According to DFT (r2SCAN), yttrium iridium oxide (Y$_{6}$Ir$_{2}$O) in C2/m has a formation energy of -1.18 eV/atom.

At the hybrid DFT (HSE06) level, CdSnGeAsP in P1 shows a formation energy of -0.04 eV/atom.

According to DFT (PBEsol), Mg2(BO3)F in Pnma has a formation energy of -2.90 eV/atom.

At the DFT (r2SCAN) level, La$_{4}$Cu intermetallic in I4/m shows a formation energy of -0.06 eV/atom.

According to DFT (r2SCAN), calcium erbium iron germanide (CaEr$_{2}$Fe$_{4}$Ge$_{4}$) in Immm has a formation energy of -0.47 eV/atom.

At the DFT (r2SCAN) level, YbNi$_{4}$Cd intermetallic in F$\bar{4}$3m shows a formation energy of -0.23 eV/atom.

At the r²SCAN+rVV10 level, BaPtAs in P213 shows a formation energy of -1.15 eV/atom.

According to DFT (r2SCAN), Bi$_{3}$(TeO$_{6}$)(BO$_{3}$) in P6$_{3}$ has a formation energy of -1.55 eV/atom.

According to r²SCAN+rVV10, magnesium cadmium oxide (Mg$_{3}$CdO$_{4}$) in Pmn2$_{1}$ has a formation energy of -2.47 eV/atom.

According to DFT (r2SCAN), Cu2FeSnSe4 in I-42m has a formation energy of -0.36 eV/atom. As measured, Cu2FeSnSe4 (I-42m) has a formation enthalpy of -254 kJ/mol (298.15 K, calorimetry of direct synthesis from the elements).

According to r²SCAN+rVV10, CaLaGa3S7 in P21 has a formation energy of -1.47 eV/atom.

According to DFT (r2SCAN), BaAgGa intermetallic in P2$_{1}$3 has a formation energy of -0.39 eV/atom.

At the DFT (r2SCAN) level, pyrochlore Tb$_{2}$Ti$_{2}$O$_{7}$ shows a formation energy of -3.65 eV/atom.

At the DFT (r2SCAN) level, hafnium oxide (Hf$_{4}$O) in Cmce shows a formation energy of -1.18 eV/atom.

At the DFT (r2SCAN) level, LuPtAl intermetallic in P$\bar{6}$2m shows a formation energy of -1.22 eV/atom.

According to DFT (PBEsol), α-WB in I41/amd has a formation energy of -0.43 eV/atom. Measurements on WB (I41/amd) find a formation enthalpy of -63 kJ/mol (α, tetragonal Bg α-MoB-type, 298 K).